DFT results

[HSE12] In7AlAs8 in Amm2: computed energy band gap = 0.9 eV
[HSE] barium dititanate in Pnma, (100)-plane biaxial strain: -0.75%: computed energy band gap = 4.5 eV [expt.: BaTi2O5 (C2): optical gap = 3.4 eV (roughly, at an unstated temperature, from the optical absorption edge, on a single crystal)]
[PBEsol+DMFT] V3MnGa2C2 in P-3m1, P-3m1 configuration, 17% heteroatomic pairs: computed energy band gap = 0.0 eV
[HSE06+D3] Cu3ScAl2Se6 in C2: computed energy band gap = 2.5 eV
[BEEF-vdW] Ni7Co in R-3m, keeping the Fe7Co lattice: computed energy band gap = 0.0 eV
[GLLB-SC] MgHfN2 in P3m1, (11-20)-plane biaxial strain: -1%: computed energy band gap = 4.3 eV
[HSE] Mg3CuO4 in Cmmm (remark: doubtful): computed energy band gap = 2.4 eV
[SCAN0] CdAl2Te4 in P-42m, keeping the ZnAl2Te4 lattice: computed energy band gap = 3.0 eV
[HSE] MgIr2Sn2 in Pmmn: computed energy band gap = 0.0 eV
[AM05] Sr4Ag3Sn in Pmm2, +2% biaxial strain in the (001) plane: computed energy band gap = 0.0 eV
[HSE] Ge4Sn4S2Te5Se in P2/m: computed energy band gap = 0.0 eV
[BEEF-vdW] PbBi3Fe3TiO12 in R3 (remark: doubtful: the gap is so narrow that the bands may be crossed or inverted): computed energy band gap = 0.1 eV
[r²SCAN] Cu2NiSn in P4/nmm: computed energy band gap = 0.0 eV
[rMS-RPBEl] GdCoC2 in Cc: computed energy band gap = 0.0 eV
[BEEF-vdW] Cd3Hg2Se4Te in R3m: computed energy band gap = 0.0 eV
[HSE06+D3] C6H14O5 in C2, at 3 GPa: computed energy band gap = 7.7 eV